Simulation summary

Compound & Symmetry & Functional & Mean atomic volume [Å³/atom] & experiment \\
\hline
MoTc$_2$Ga$_2$Ge$_4$ & I4mm, no. 107 & r²SCAN & 15 & - \\
Cs$_2$AgMoCl$_6$ & Fm-3m, no. 225 & r²SCAN+U+rVV10 & 28 & - \\
Be$_5$(P$_2$O$_7$)F$_6$ & C2, no. 5 & PBE & 28 & - \\
Rb3Au7 & Cmmm & PBE & 29 & volume 26.86 Å³/atom (diffraction) \\
SrAu$_2$Sn$_2$ & P4/nmm, no. 129 & r²SCAN & 25 & - \\
L21 Co$_2$ZrAl & - & PBE & 14 & - \\
Ra3Ba5Pb4 & Pm & r²SCAN+rVV10 & 46 & - \\
NaOH·2H2O & Pmm2 & r²SCAN & 9 & - \\